DFT results

formula & symmetry & system & expt. & functional & remark & result \\
\hline
ordered Sn2.5Ge0.5C2 & Cm, no. 8 & - & - & PET-OMAD-S (machine-learned potential) & without LO-TO splitting & top zone-centre optical mode 603 cm-1 \\
SnCaO3 & Imma, no. 74 & - & SnCaO3 (Pnma): optical gap 4.44 eV (at an unstated temperature) & r²SCAN+rVV10 & - & calculated bandgap energy 2.9 eV \\
Sn3Sr2O8 & C2/m, no. 12 & - & - & hybrid DFT (HSE06) & - & transverse acoustic velocity vT in polycrystalline form 2.911 km/s; Debye temperature ΘD from the average sound velocity 394.4 K \\
LaY3O4F4 & I4mm & - & - & hybrid DFT (HSE06) & - & calculated bandgap energy 6.3 eV \\
LiClF2 & R-3m, no. 166 & - & - & DFT-PBEsol & - & atomic volume 13 Å³/atom \\
AgAuCaSr & F-43m, no. 216 & - & - & DFT-PBEsol & without LO-TO splitting & top zone-centre optical mode 168 cm-1 \\
PbSrCl2I2 & P-1, no. 2 & - & - & r²SCAN+rVV10 & - & bulk elastic modulus 22 GPa \\
KBrF & I4/mmm, no. 139 & - & - & DFT (r2SCAN) & - & mean electronic dielectric constant ε∞ 2.684; direction-averaged n(0) 1.638; birefringence n∥ − n⊥ relative to the optic axis 0.409 \\
AgTa5 & P2/m, no. 10 & - & - & DFT-PBEsol & - & atomic volume 17 Å³/atom \\
ordered Ba0.25Sr0.5Ca0.25Se & P2/m, no. 10 & -1% [100] uniaxial strain & - & DFT-PBEsol & - & atomic volume 30 Å³/atom \\
SnCSi6 & P-42m, no. 111 & - & - & DFT (r2SCAN) & - & bulk elastic modulus 99 GPa \\
delafossite AgAlO2 & R-3m & +0.5% biaxial strain in the (0001) plane & unstrained AgAlO2 (3-layer polytype, R-3m): band gap 3.2 eV (powder, diffuse reflectance) & DD-RSH-CAM & - & calculated bandgap energy 3.4 eV \\
Mg2SrSe3 & Immm, no. 71 & - & - & DFT-PBEsol & - & atomic volume 24 Å³/atom \\
Mg2Cd3SeTe4 & R3m & +0.8% biaxial strain in the (10-10) plane & - & DFT (r2SCAN) & - & atomic volume 34 Å³/atom \\
Rb4H3Cl & Pm-3m, no. 221 & - & - & DFT (r2SCAN) & - & volumetric mass density 2.543 g/cm³; average nearest-neighbor distance ⟨dNN⟩ 3.143 angstrom; lattice constant a 6.285 angstrom; Cl–neighbour distance averaged over the 6 closest atoms 3.143 angstrom; H–neighbour distance averaged over the 6 closest atoms 3.143 angstrom \\
VZr2N3 & C2/m, no. 12 & - & - & hybrid DFT (HSE06) & - & total magnetic moment per atom 0.4 μB per atom \\